First-principles data

tetragonal CdMg₂ZnTe₄ in P4̄2m by HSE06@PBE → theoretical minimum direct energy gap 2.350 eV
orthorhombic Ba₃HfTi₂O₉ in Pmm2 by B3LYP → theoretical minimum direct energy gap 4.257 eV
orthorhombic Ge₂Sn₂S₂TeSe in Pmm2 by MACE-MPA-0 (machine-learned potential) → volume per atom 26.4 Å³/atom
In2GaP2Sb in I4mm by DFT-PBE → DOS within ~0.2 eV of E_F 0.543 states/eV per atom
2H-CuInO₂ in P6₃/mmc by DFT-PBEsol → volume per atom 13.6 Å³/atom [measured: CuInO2 (R-3m): volume 13.60 Å³/atom (diffraction)]
orthorhombic Hf₃SiO₈ in Immm by DFT (LDA) → hole effective mass (harmonic mean over directions) 1.710 m_e
Hf₃S₄Se₂, sheet by PBE0@PBE → ionization energy 6.81 eV
InAl3C3 in P-6m2, -1.5% uniaxial strain along [1-100] by DFT-PBE → DOS within ~0.2 eV of E_F 0.287 states/eV per atom, energy difference ΔE with respect to the unstrained lattice 1.380 meV/atom, uniaxial stress (tension positive) -2.049 GPa
monoclinic ZnN₂H₄Se in P2₁ by DFT-PBEsol → hole effective mass (harmonic mean over directions) 0.538 m_e, isotropic shear modulus μ (Hill approximation) 13.59 GPa, Hill Young's modulus E_H 34.16 GPa, Poisson's ratio ν_H in the Hill approximation 0.257, polycrystalline longitudinal sound velocity 3.528 km/s
cubic Co₃NiFe₈ in Pm3̄m by DFT-PBEsol → incompressibility 168 GPa
trigonal AlBN₂ in P3m1, -2% (0001) biaxial strain by DFT-PBEsol → energy difference ΔE with respect to the unstrained lattice 12.93 meV/atom, average in-plane stress (tensile positive) -12.88 GPa
trigonal ordered Sc₀.₅In₀.₅N in P3m1 by PET-MAD-S 1.6 (machine-learned potential) (remark: without LO-TO splitting) → highest phonon wavenumber at q = 0 (without LO–TO splitting) 557 cm-1
tetragonal Li₄BaSe₂I₂ in P4/mmm by MACE-MPA-0 (machine-learned potential) → isotropic shear modulus μ (Hill approximation) 10.45 GPa, Hill Young's modulus E_H 27.10 GPa, elastic tensor component C11 41.82 GPa, elastic tensor component C12 18.41 GPa, elastic tensor component C13 13.78 GPa, elastic tensor component C33 28.93 GPa
tetragonal RbCd₂AsTe in I4̄m2 by PET-OMAD-S (machine-learned potential) → enthalpy of formation -0.27 eV atom⁻¹
Ge4N4OS in Cm, +1% uniaxial strain along [010] by DFT (LDA) → energy difference ΔE with respect to the unstrained lattice 0.611 meV/atom, uniaxial stress (tension positive) 1.575 GPa
TiO in P63/mmc by DFT-r2SCAN (remark: doubtful: it includes the strain energy of another functional's geometry) → relative energy vs. the C2/m polymorph 51.84 meV/atom